Computed values

| Crystal | Symmetry | System | Method | Remark | Result | experiment |
|---|---|---|---|---|---|---|
| Pb3O4 (lead tetroxide) | Pbam, No. 55 | at p = 3 GPa | SevenNet-l3i5 (machine-learned potential) | - | volume per atom 16.5 Å³ per atom | Pb3O4 (P42/mbc) at ambient pressure: volume = 18.20 Å³/atom (293 K, diffraction) |
| Ca2IrInO6 | C2/m, No. 12 | keeping the Sr2IrInO6 lattice | HSE06 | - | largest local spin magnetic moment μ_spin 1.267 μB | - |
| CaSb | P63/mmc | +3% biaxial strain in the (0001) plane | PBEsol | doubtful: the k-mesh, or the interpolation on it, may be too coarse | volume per atom 33.2 Å³ per atom | - |
| Cs4Li2PBi | Amm2 | - | HSE06 | - | volume per atom 40.6 Å³ per atom | - |
| BaYbFe4O7 | I-4, No. 82 | - | SevenNet-l3i5 (machine-learned potential) | - | volume per atom 14.4 Å³ per atom | - |
| ordered Mg0.8Zn0.2Se0.2Te0.8 | I-4m2, No. 119 | - | r2SCAN | - | volume per atom 31.1 Å³ per atom | - |
| LaAu | R-3m, No. 166 | - | r2SCAN | - | mean density of states in a window of roughly ±0.2 eV centred on EF 0.930 states/eV per atom; mean Fermi speed 4.626 10⁵ m/s; VRH shear modulus G 11.10 GPa; Young's modulus (Voigt–Reuss–Hill average) 31.35 GPa; ΔE relative to Pnma 118.9 meV per atom; Poisson's ratio νH in the Hill approximation 0.412 | - |
| CuFeBr2I2 | C2, No. 5 | - | HISS | - | largest local spin magnetic moment μ_spin 4.012 μB | - |